Calculated properties

When Pb13Rh4Sr3 (Pm-3n) is calculated with r²SCAN, the volume is 26 Å³ per atom. When it is measured, the volume is 25.40 Å³/atom (diffraction). When CdCsNdTe3 (Cmcm) is calculated with HSE06 (remark: 4f levels left out), the calculated least direct gap is 2.23 eV. When sulvanite Cu3NbS4 is calculated with r²SCAN, the shear modulus is 28 GPa and the Young's modulus is 68 GPa. When PbPt3Se2Sn (R-3m) (NM calculation) is calculated with r²SCAN+rVV10, the formation energy is -0.3 eV per atom. We ran r²SCAN+U on O24Sc7V9 (P1) and found that its bulk modulus is 196 GPa. We ran r²SCAN on CaGa2Li3 (C2/m) and found that its formation energy is -0.3 eV per atom. When α-AgF2 (Pbca) is calculated with r²SCAN, the energy to give off F2 is 3.31 eV per molecule and the mass that the first step gives off as F2 is 8.7 %. When Ga2Se4Sr (Cccm) is calculated with r²SCAN, the density is 4.73 g/cm³, the energy above competing phases is 6 meV/atom and the cohesive energy is 3.75 eV/atom. When N5Sc4Ta (I4/m) is calculated with r²SCAN, the volume is 11 Å³ per atom. We ran r²SCAN on the (112) surface of AgAu7Al2 (I4/mmm) and found that its work function is 4.9 eV. When the (113) surface of HoPt5Si (P4/mmm) is calculated with r²SCAN, the work function is 5.0 eV. We ran the RPA on formation and cohesion (on r²SCAN's orbitals) on As5Ba8H (I-4) and found that its cohesive energy by the RPA is 3.40 eV per atom.